LDA gives the ZnSiCS(11-20) surface (No. 160) (d_slab = 9.9 Å) an electron affinity (EA) of 4.23 eV.
optB88-vdW gives GeSb2Se4 (No. 160) a calculated bandgap energy of 0.39 eV.
PBE0@PBE gives cubic BN a calculated smallest direct gap of 11.35 eV. Experimentally, BN (hexagonal (h-BN), P63/mmc) has a smallest direct gap of 6.4 eV (film, 300 K, photocurrent spectroscopy).
MACE-MPA-0 (machine-learned potential) gives PdNiGeSi (Pmm2) a c44 of 51.31 GPa, a Hill-averaged Poisson ratio of 0.348, a longitudinal wave velocity of the polycrystalline aggregate of 4.650 km s⁻¹, a transverse elastic wave velocity in the polycrystal of 2.242 km s⁻¹ and an elastic-constant Debye temperature T_D of 312.5 K.
r2SCAN predicts that the CsAuO(1 0 0) surface (No. 63) (d_slab = 8.7 Å) has a surface energy per unit area of 0.26 J/m2.
PBE predicts that Ge3Si8P (No. 8) (large pair separation) (remark: doubtful: the cells may differ in a second way, such as a distortion that only some of them made, so their differences needn't come from the stated change) has a pair binding energy (negative = bound) of 0.001 eV.
PBE+D2 gives VMoCo4 (No. 12) a density of electronic states g(E) within roughly 0.4 eV on either side of the Fermi level of 1.295 states/eV per atom, a spin polarization near the Fermi level of -37.80 % and a maximum site-projected spin moment of 1.066 Bohr magnetons.
PBEsol gives the (110) surface of W (Im-3m) (11.2 Å film) a density of electronic states g(E) within roughly 0.2 eV on either side of the Fermi level of 0.704 states/eV per atom.
optB88-vdW gives a 2D sheet of FePTe3 (No. 12) (N = 2 layers) (remark: doubtful: the average over energy may be far from the value at the Fermi level itself, and can even change the other way) a density of electronic states g(E) within roughly 0.2 eV on either side of the Fermi level of 0.545 states/eV per atom.
PBE predicts that Mg3HgGe2Se8 (No. 5) has a heat of formation of -0.65 eV/atom.
SCAN gives MgNiH3 (No. 221) a volume per atom of 7.2 Å³/atom.
PBE gives L12 Fe3Pt a magnetic moment of 2.09 μ_B/atom. Experiment gives Fe0.75Pt0.25 (alloy, Fm-3m) a saturation moment per atom of 2.2 μB (magnetization).
PBE predicts that Pd has a volume per atom of 15.3 Å³/atom. In the lab, it shows a volume of 14.71 Å³/atom (diffraction).
PET-OMat-S (machine-learned potential) predicts that In2AlN3 (No. 8) has a volume per atom of 14.0 Å³/atom.
PET-OMat-S (machine-learned potential) gives a neutral N vacancy (site 2 of 2) in Hf2ZrCN2 (Imm2) (30-atom cell, from the pure elements) a ΔE_f of 3.43 eV.
PBE gives the Y_Ca defect in CaMg4Hf (No. 187) (doped with 16.7% yttrium) a density of electronic states g(E) within roughly 0.4 eV on either side of the Fermi level of 0.996 states/eV per atom.